DFT results

Ba2C3 (space group Immm) by the learned potential PET-MAD, at its own relaxed structure and not DFT's => MLIP-relaxed volume 23.10 Å³ per atom, E$_{f}$ (MLIP energies, MLIP-relaxed geometries) -0.171 eV per atom, formation energy with respect to competing phases, with relaxations and energies from the same ML interatomic potential -60 meV per atom
Sc$_{2}$Si (space group Cmcm) by the learned potential PET-MAD, at its own relaxed structure and not DFT's => MLIP-relaxed volume 20.26 Å³ per atom, E$_{f}$ (MLIP energies, MLIP-relaxed geometries) -0.682 eV per atom, formation energy with respect to competing phases, with relaxations and energies from the same ML interatomic potential 54 meV per atom
CaSeO3 (space group P21/c) by the learned potential PET-MAD, at its own relaxed structure and not DFT's => MLIP-relaxed volume 14.20 Å³ per atom, E$_{f}$ (MLIP energies, MLIP-relaxed geometries) -2.035 eV per atom, formation energy with respect to competing phases, with relaxations and energies from the same ML interatomic potential -81 meV per atom
Au$_{2}$Ga (space group P$\bar{6}$2m) by the learned potential PET-MAD, at its own relaxed structure and not DFT's => MLIP-relaxed volume 17.20 Å³ per atom, E$_{f}$ (MLIP energies, MLIP-relaxed geometries) -0.086 eV per atom, formation energy with respect to competing phases, with relaxations and energies from the same ML interatomic potential 64 meV per atom [expt.: Au2Ga (Cmc21): volume = 16.81 Å³/atom (diffraction)]
NiZrN$_{2}$ (space group Cmcm) by the learned potential PET-OMATPES, at its own relaxed structure and not DFT's => MLIP-relaxed volume 10.89 Å³ per atom, E$_{f}$ (MLIP energies, MLIP-relaxed geometries) -0.940 eV per atom, formation energy with respect to competing phases, with relaxations and energies from the same ML interatomic potential 122 meV per atom
SrLaYBiSe$_{6}$ (space group P2$_{1}$/c) by the learned potential PET-MAD, at its own relaxed structure and not DFT's => MLIP-relaxed volume 27.80 Å³ per atom, E$_{f}$ (MLIP energies, MLIP-relaxed geometries) -1.731 eV per atom, formation energy with respect to competing phases, with relaxations and energies from the same ML interatomic potential 29 meV per atom
Ir2Si3 (space group Pnma) by the learned potential PET-MAD, at its own relaxed structure and not DFT's => MLIP-relaxed volume 14.70 Å³ per atom, E$_{f}$ (MLIP energies, MLIP-relaxed geometries) -0.523 eV per atom, formation energy with respect to competing phases, with relaxations and energies from the same ML interatomic potential 155 meV per atom
Al2W2O9 (space group R-3c) by the learned potential PET-MAD, at its own relaxed structure and not DFT's => MLIP-relaxed volume 10.01 Å³ per atom, E$_{f}$ (MLIP energies, MLIP-relaxed geometries) -2.646 eV per atom, formation energy with respect to competing phases, with relaxations and energies from the same ML interatomic potential 46 meV per atom
Sr$_{2}$Y$_{2}$O$_{5}$ (space group P2$_{1}$/m) by the learned potential PET-MAD, at its own relaxed structure and not DFT's => MLIP-relaxed volume 15.48 Å³ per atom, E$_{f}$ (MLIP energies, MLIP-relaxed geometries) -3.459 eV per atom, formation energy with respect to competing phases, with relaxations and energies from the same ML interatomic potential 42 meV per atom
Nd2Zr3N3 (space group P-3) by the learned potential PET-OMat, at its own relaxed structure and not DFT's => MLIP-relaxed volume 18.07 Å³ per atom, E$_{f}$ (MLIP energies, MLIP-relaxed geometries) -1.261 eV per atom, formation energy with respect to competing phases, with relaxations and energies from the same ML interatomic potential 57 meV per atom
In2O (space group P-3m1) by the learned potential PET-MAD, at its own relaxed structure and not DFT's => MLIP-relaxed volume 19.68 Å³ per atom, E$_{f}$ (MLIP energies, MLIP-relaxed geometries) -0.737 eV per atom, formation energy with respect to competing phases, with relaxations and energies from the same ML interatomic potential 293 meV per atom
WN$_{2}$ (tungsten dinitride) (space group I$\bar{4}$2d) by the learned potential PET-MAD, at its own relaxed structure and not DFT's => MLIP-relaxed volume 22.78 Å³ per atom, E$_{f}$ (MLIP energies, MLIP-relaxed geometries) -0.231 eV per atom, formation energy with respect to competing phases, with relaxations and energies from the same ML interatomic potential 179 meV per atom [expt.: WN2 (R-3m): volume = 13.18 Å³/atom (diffraction)]
BaBi$_{2}$ (space group P2$_{1}$/m) by the learned potential PET-MAD, at its own relaxed structure and not DFT's => MLIP-relaxed volume 38.23 Å³ per atom, E$_{f}$ (MLIP energies, MLIP-relaxed geometries) -0.817 eV per atom, formation energy with respect to competing phases, with relaxations and energies from the same ML interatomic potential -16 meV per atom
AgBaGaSe$_{3}$ (space group Cmc2$_{1}$) by the learned potential PET-MAD, at its own relaxed structure and not DFT's => MLIP-relaxed volume 26.48 Å³ per atom, E$_{f}$ (MLIP energies, MLIP-relaxed geometries) -1.082 eV per atom, formation energy with respect to competing phases, with relaxations and energies from the same ML interatomic potential 115 meV per atom
Ni$_{3}$Te$_{4}$ (space group P$\bar{3}$m1) by the learned potential PET-OMATPES, at its own relaxed structure and not DFT's => MLIP-relaxed volume 23.32 Å³ per atom, E$_{f}$ (MLIP energies, MLIP-relaxed geometries) -0.199 eV per atom, formation energy with respect to competing phases, with relaxations and energies from the same ML interatomic potential 27 meV per atom
MoNiIrSi$_{2}$ (space group Pnma) by the learned potential PET-OMATPES, at its own relaxed structure and not DFT's => MLIP-relaxed volume 13.28 Å³ per atom, E$_{f}$ (MLIP energies, MLIP-relaxed geometries) -0.403 eV per atom, formation energy with respect to competing phases, with relaxations and energies from the same ML interatomic potential 180 meV per atom
PtTaTe$_{4}$ (space group Pmn2$_{1}$) by the learned potential PET-MAD, at its own relaxed structure and not DFT's => MLIP-relaxed volume 28.61 Å³ per atom, E$_{f}$ (MLIP energies, MLIP-relaxed geometries) -0.382 eV per atom, formation energy with respect to competing phases, with relaxations and energies from the same ML interatomic potential 62 meV per atom
LaYS4 (space group Pc) by the learned potential PET-MAD, at its own relaxed structure and not DFT's => MLIP-relaxed volume 21.86 Å³ per atom, E$_{f}$ (MLIP energies, MLIP-relaxed geometries) -2.062 eV per atom, formation energy with respect to competing phases, with relaxations and energies from the same ML interatomic potential 23 meV per atom
Ca$_{2}$La$_{2}$O$_{5}$ (space group P$\bar{1}$) by the learned potential PET-MAD, at its own relaxed structure and not DFT's => MLIP-relaxed volume 15.48 Å³ per atom, E$_{f}$ (MLIP energies, MLIP-relaxed geometries) -3.399 eV per atom, formation energy with respect to competing phases, with relaxations and energies from the same ML interatomic potential 81 meV per atom
Hf$_{3}$Ge$_{4}$As$_{6}$ (space group P2$_{1}$/m) by the learned potential PET-MAD, at its own relaxed structure and not DFT's => MLIP-relaxed volume 19.96 Å³ per atom, E$_{f}$ (MLIP energies, MLIP-relaxed geometries) -0.423 eV per atom, formation energy with respect to competing phases, with relaxations and energies from the same ML interatomic potential 142 meV per atom
CaGeO3 (space group R-3) by the learned potential PET-MAD, at its own relaxed structure and not DFT's => MLIP-relaxed volume 14.20 Å³ per atom, E$_{f}$ (MLIP energies, MLIP-relaxed geometries) -2.494 eV per atom, formation energy with respect to competing phases, with relaxations and energies from the same ML interatomic potential 46 meV per atom [expt.: CaGeO3 (P-1): formation enthalpy = -1280 kJ/mol, or -2.66 eV/atom (298 K, thermochemical tables); CaGeO3 (Pnma): volume = 10.32 Å³/atom (diffraction)]
Nb$_{4}$In$_{9}$Si (space group Cmme) by the learned potential PET-MAD, at its own relaxed structure and not DFT's => MLIP-relaxed volume 22.79 Å³ per atom, E$_{f}$ (MLIP energies, MLIP-relaxed geometries) -0.111 eV per atom, formation energy with respect to competing phases, with relaxations and energies from the same ML interatomic potential 118 meV per atom
NbAuSn$_{2}$ (space group P4/mbm) by the learned potential PET-MAD, at its own relaxed structure and not DFT's => MLIP-relaxed volume 20.29 Å³ per atom, E$_{f}$ (MLIP energies, MLIP-relaxed geometries) 0.057 eV per atom, formation energy with respect to competing phases, with relaxations and energies from the same ML interatomic potential 202 meV per atom
Sc2Si2N4Se (space group R-3) by the learned potential PET-MAD, at its own relaxed structure and not DFT's => MLIP-relaxed volume 15.42 Å³ per atom, E$_{f}$ (MLIP energies, MLIP-relaxed geometries) -1.355 eV per atom, formation energy with respect to competing phases, with relaxations and energies from the same ML interatomic potential 324 meV per atom